DFT results

compound  symmetry  case  method  mean atomic volume [Å3/atom]  measured
zinc sulfide ZnS  No. 186  -  r²SCAN  19.6  volume = 19.78 Å³/atom (16-layer polytype, diffraction)
Na₆Cl₅I  No. 65  (001)-plane biaxial strain: +1.5%  PET-MAD-S 1.6 (machine-learned potential)  24.6  -
Sn2GeSi2  Imm2  -  LDA  25.6  -
Be₃B₂O₆  No. 136  uniaxial [100] strain of -3%  GGA-PBEsol  6.8  -
platinum indium antimonide Pt₆InSb  No. 123  -  PET-MAD-S 1.6 (machine-learned potential)  16.4  -
lanthanum germanide La₂Ge  No. 194  -  PET-OMat-S (machine-learned potential)  28.4  -
GeSi₂N₄  No. 9  (001)-plane biaxial strain: +2%  GGA-PBEsol  10.5  -
argutite (GeO₂)  -  -  GGA-PBEsol  9.5  volume = 9.22 Å³/atom (diffraction)
GeBiSbSe₄  No. 8  -  optB88-vdW  27.7  -
strontium calcium copper oxide SrCaCu₂O₄  No. 139  (001)-plane biaxial strain: +1%  CHGNet 0.3.0 (machine-learned potential)  13.0  -
GeSi2  P-3m1  -  PW91  21.8  -
Sn₂SiC  No. 160  under 2 GPa  rev-vdW-DF2  19.7  -
Zn₅S₃SeTe  No. 44  -  r²SCAN  21.8  -
GeHf₂N₄  No. 6  -  GGA-PBEsol  14.7  -
cobalt nickel silicide Co₃NiSi₈  No. 12  -  GFN1-xTB (tight binding)  13.9  -
MgZnSnO4  Imma  +1.6% biaxial strain in the (001) plane  rigid-ion Morse (force field)  11.4  -
Cs₄HFBr₂  No. 65  (010)-plane biaxial strain: -3.6%  GGA-PBE  36.6  -
cobalt nickel silicide CoNi₂Si₆  No. 139  -  GGA-PBE  13.1  -
calcium cadmium bromide CaCdBr₄  No. 10  uniaxial [001] strain of -3%  PET-OMAD-S+D3(BJ) (machine-learned potential)  27.8  -
strontium aluminum silicide SrAl₂Si₂  No. 164  under 3 GPa  AM05  21.2  -
Al₃AsSb₂  No. 156  (112̄0)-plane biaxial strain: +1.5%  PET-MAD-S 1.6+D3(BJ) (machine-learned potential)  27.4  -
WMoO2S2  P-6m2  -  LDA  14.0  -
potassium bismuth zirconium oxide KBiZr₂O₆  No. 25  uniaxial [010] strain of +1.2%  GGA-PBE  14.9  -
CuPt-type PdAg  -  -  GGA-PBE  16.4  -